{"compound": "LuAlO3", "space_group": "Pnma", "method": "r²SCAN, of the electrons alone, at long wavelengths", "birefringence": 0.036, "refractive index": 1.956, "measured": "refractive index 1.94 (single crystal, at 365 nm, Ce-activated)"}
{"compound": "BiSeCl", "space_group": "Pnma", "method": "r²SCAN, of the electrons alone, at long wavelengths", "birefringence": 0.509, "refractive index": 2.578}
{"compound": "BiCuO2", "space_group": "R-3m", "method": "HSE06, of the electrons alone, at long wavelengths", "birefringence": 0.283, "refractive index": 2.311}
{"compound": "K2PtSe2", "space_group": "Immm", "method": "r²SCAN, of the electrons alone, at long wavelengths", "birefringence": 0.955, "refractive index": 2.359}
{"compound": "ZnAl2SiP4", "space_group": "P2221", "method": "r²SCAN, of the electrons alone, at long wavelengths", "birefringence": 0.035, "refractive index": 2.878}
{"compound": "tetragonal barium dioxide", "method": "r²SCAN, of the electrons alone", "birefringence": 0.077, "refractive index": 1.838, "measured": "refractive index 1.775 (at 589 nm, middle principal value)"}
{"compound": "caesium hexafluorotantalate", "space_group": "R-3", "method": "r²SCAN, of the electrons alone, at long wavelengths", "birefringence": 0.021, "refractive index": 1.488}
{"compound": "Ba2ZrTiS6", "space_group": "I4/m", "method": "r²SCAN, of the electrons alone, at long wavelengths", "birefringence": 0.050, "refractive index": 3.386}
{"compound": "HgGaAlSe4", "space_group": "I-4", "method": "r²SCAN, of the electrons alone, at long wavelengths", "birefringence": 0.048, "refractive index": 2.675}
{"compound": "Li4Ge3Te6", "space_group": "C2", "method": "r²SCAN, of the electrons alone, at long wavelengths", "birefringence": 0.529, "refractive index": 3.182}
{"compound": "TlNi2S3", "space_group": "R-3m", "method": "r²SCAN, of the electrons alone, at long wavelengths", "birefringence": 0.716, "refractive index": 4.100}
{"compound": "NaTaN2", "space_group": "R-3m", "method": "r²SCAN, of the electrons alone, at long wavelengths", "birefringence": 1.107, "refractive index": 2.788}
{"compound": "NbVS4Br4", "space_group": "C2", "method": "r²SCAN, of the electrons alone", "birefringence": 0.564, "refractive index": 2.443}
{"compound": "wurtzite-stannite Cu2ZnGeS4", "space_group": "Pmn21", "method": "r²SCAN, of the electrons alone, at long wavelengths", "birefringence": 0.148, "refractive index": 2.775, "measured": "Cu2ZnGeS4 (I-4): refractive index 2.65 (at 886 nm, variable-angle spectroscopic ellipsometry)"}
{"compound": "kyawthuite (bismuth antimonate)", "space_group": "C2/c", "method": "HSE06, of the electrons alone, at long wavelengths", "birefringence": 0.115, "refractive index": 2.147}
{"compound": "PbLa2S4", "space_group": "Cc", "method": "r²SCAN, of the electrons alone, at long wavelengths", "birefringence": 0.052, "refractive index": 2.931}